Computed values

| Compound | Space group | System | Theory | Remark | Result | lab value |
|---|---|---|---|---|---|---|
| Ti₃Sc₃P₂As₃Sb | Cm | - | PET-MAD-S 1.6 (machine-learned potential) | - | mean atomic volume 19.0 Å^3/atom | - |
| D022 vanadium trialuminide | I4/mmm | - | DFT-r2SCAN | - | mean atomic volume 14.4 Å^3/atom | - |
| WTaN₂ | P6̄m2 | -1.2% equibiaxial strain in (0001) | PET-OMat-S (machine-learned potential) | without LO-TO splitting | highest-frequency Γ mode without LO–TO splitting 446 cm⁻¹ | - |
| MoWSSe₃ | P2₁/m | at 0.5 gigapascals | r²SCAN+D3(BJ) | - | unit cell dimension a 5.649 Å; unit-cell parameter b 3.264 Å; unit cell dimension c 12.82 Å; theoretical density 7.712 g/cm^3; average distance from each atom to its closest neighbor 2.461 Å; distance from molybdenum to the closest atom in its first coordination shell 2.410 Å | - |
| Ag₂Hg₇ | P3̄1m | - | DFT-PBEsol | without LO-TO splitting | highest-frequency Γ mode without LO–TO splitting 93 cm⁻¹ | - |
| C₁₀H₄Sb₂S₂ | P2₁/c | - | r²SCAN+D3(BJ) | - | theoretical density 2.910 g/cm^3; average distance from each atom to its closest neighbor 1.373 Å; unit cell dimension a 3.402 Å; unit-cell parameter b 9.061 Å; unit cell dimension c 16.13 Å; lattice angle β of the conventional cell 97.67 ° | - |
| Mg₄RbSb₃ | P4/mmm | [001] axis strained by +1%, remaining dimensions unchanged | r²SCAN+D4 | - | conduction-band effective mass 0.38 m₀ | - |
| Bi₄Se₄TeS | C2/m | - | r²SCAN+rVV10 | - | theoretical density 7.352 g/cm^3; average distance from each atom to its closest neighbor 2.900 Å; unit cell dimension a 19.85 Å; unit-cell parameter b 4.172 Å; unit cell dimension c 7.209 Å; lattice angle β of the conventional cell 97.10 ° | - |
| AlSrO₃ | Pm3̄m | - | DFT (LDA) | - | calculated band gap 0.00 eV | - |
| manganese aluminum | Pm3̄m | +1% equibiaxial strain in (110) | DFT-r2SCAN | - | density of electronic states g(E) within roughly 0.2 eV on either side of the Fermi level 0.509 states/eV per atom; mean carrier speed at the Fermi energy 5.594 10⁵ m/s; spin polarization P close to the Fermi level -40.41 %; highest spin magnetic moment among all atomic sites 3.367 μB; strain energy 2.280 meV atom⁻¹; average in-plane stress (tensile positive) 2.377 GPa | unstrained MnAl (τ, P4/mmm): ordered moment = 1.94 μB (for Mn) |
| carbon disulfide | Cmce | +1.5% equibiaxial strain in (010) | HSE06+D3 | - | unit cell dimension a 6.748 Å; theoretical density 1.407 g/cm^3; average distance from each atom to its closest neighbor 1.542 Å; distance from carbon to the closest atom in its first coordination shell 1.542 Å; longest C bond length in the first coordination shell 1.542 Å | CS2 (Cmce): a = 6.344, b = 5.524, c = 8.997 Å (single crystal, 143 K, single-crystal X-ray diffraction, on the paper's own axes); unstrained CS2 (Cmce): density = 1.554 g/cm³ |
| Al₈Ru₂Ni₃Rh₃ | P4/mmm | +1% equibiaxial strain in (001) | DFT-HSE06 | - | calculated band gap 0.00 eV | - |
| SiBi₄Te₇ | P3̄m1 | at 2 gigapascals | GFN1-xTB (tight binding) | - | mean atomic volume 27.7 Å^3/atom | - |
| Cd₂SrP₂ | P3̄m1 | - | DFT-r2SCAN | - | theoretical density 5.176 g/cm^3; average distance from each atom to its closest neighbor 2.740 Å; unit cell dimension a 4.358 Å; unit cell dimension c 7.302 Å; average nearest-neighbor distance at the 7-coordinate P site 2.870 Å | a = 4.338 Å (powder, Guinier X-ray diffraction) |
| Hf₂S₂SeTe | Cm | at 2 gigapascals | rev-vdW-DF2 | - | mean atomic volume 23.7 Å^3/atom | - |
| CdPb₃S₂Se₂ | R3m | -2.25% equibiaxial strain in (112̄0) | r²SCAN+rVV10 | doubtful | conduction-band effective mass 0.24 m₀ | - |
| Mo₁₃W₂Ta | P4/mmm | - | PET-MAD-S 1.6 (machine-learned potential) | - | bulk elastic modulus 184 GPa | - |
| GdNiSi | I41md | - | PBEsol+SOC | - | total magnetic moment per atom 2.37 Bohr magnetons per atom | - |
| HfTiS3Se | Pm | +1% biaxial strain in the (100) plane | r²SCAN+D3(BJ) | - | strain energy 2.040 meV atom⁻¹; average in-plane stress (tensile positive) 1.672 GPa | - |
| SnLi₂Ni₅ | I4/mmm | - | SevenNet-0 (machine-learned potential) | doubtful: it relaxed to a cell whose proportions differ from the given one's by over 8% | mean atomic volume 11.9 Å^3/atom | - |
| Cs2NiBrCl5 | I4mm | +2.4% biaxial strain in the (001) plane | sX-LDA | - | calculated smallest direct gap 1.560 eV | - |
| tantalum(V) nitride | Cmcm | - | SCAN+rVV10 | - | calculated smallest direct gap 1.755 eV | - |
| Cu₅AgNb₂Ti₂ | P4mm | - | PET-OMat-S (machine-learned potential) | without LO-TO splitting | highest-frequency Γ mode without LO–TO splitting 271 cm⁻¹ | - |
| Pb₂CaS₃ | P3̄m1 | with the lattice vectors of CaSn₂S₃ | DFT-r2SCAN | - | Voigt–Reuss–Hill shear modulus 36.92 GPa; aggregate Young's modulus Y (VRH) 94.53 GPa; elastic modulus C11 116.0 GPa; elastic modulus C12 39.74 GPa; elastic modulus C13 56.96 GPa | - |
| Pb₄SrTe₂Se₃ | Cm | - | PET-OMat-S (machine-learned potential) | - | lowest ω_opt(Γ) (< 0 if imaginary) -34.72 cm⁻¹ | - |
| FeRhPd2 | P4/mmm | - | DFT-PBEsol | - | density of electronic states g(E) within roughly 0.2 eV on either side of the Fermi level 0.906 states/eV per atom; mean carrier speed at the Fermi energy 3.378 10⁵ m/s; spin polarization P close to the Fermi level -6.94 %; Voigt–Reuss–Hill shear modulus 95.55 GPa; aggregate Young's modulus Y (VRH) 250.2 GPa; elastic modulus C11 300.4 GPa | - |
| SC16 gallium arsenide | Pa3̄ | - | DFT-PBEsol | - | mean atomic volume 20.8 Å^3/atom | GaAs (F-43m): volume = 22.59 Å³/atom (diffraction) |
| PtRu₆Rh | P6̄m2 | - | PET-OMat-S (machine-learned potential) | - | formation enthalpy 0.03 eV/atom | - |
| GaNaTe₂ | R3̄m | - | PET-OMat-S (machine-learned potential) | - | mean atomic volume 28.5 Å^3/atom | - |
| C₁₆H₁₂S₂ | P2₁ | - | rVV10 | - | formation enthalpy -0.09 eV/atom | - |
| Sn₆CuCo | R3̄ | - | SevenNet-0 (machine-learned potential) | - | formation enthalpy -0.02 eV/atom | - |
| RbBrI₆ | R3̄m | - | DFT-PBEsol | - | mean atomic volume 45.9 Å^3/atom | - |